Computed values

* tetragonal Au₂CuPbTe₄ (space group No. 121): hybrid DFT (HSE06) E_f -0.11 eV atom⁻¹
* tetragonal TiW₂Al₅ (space group No. 123), ε_[110] = -0.5%, uniaxial: hybrid DFT (HSE06) computed bandgap 0.00 eV
* orthorhombic K₂CuAgHf₂Te₆ (space group No. 38): DFT (PBEsol) cell volume per atom 28.6 Å3/atom
* Pb5HgSe6 (space group C2/m): PET-OMAD-S (machine-learned potential) softest optical mode frequency at q = 0 (negative if unstable) 23.22 1/cm
* AgFe4MnSe8 (space group F-43m): SCAN+rVV10 (remark: not the ground state; doubtful: it includes the strain energy of another functional's geometry) E_f -0.28 eV atom⁻¹
* Ag3AsS4 (space group I-42m): PET-OMAD-S (machine-learned potential) cell volume per atom 21.9 Å3/atom [expt.: Ag3AsS4 (Pmn21): volume = 22.33 Å³/atom (diffraction)]
* UTi2 (space group Fd-3m): DFT (r2SCAN) (remark: without LO-TO splitting) top zone-centre optical mode 289 1/cm
* monoclinic SBN50 (BaSrNb₄O₁₂) (space group No. 10), (100) in-plane biaxial strain of -1.2%: DFT (r2SCAN) CBM effective mass 0.97 m_e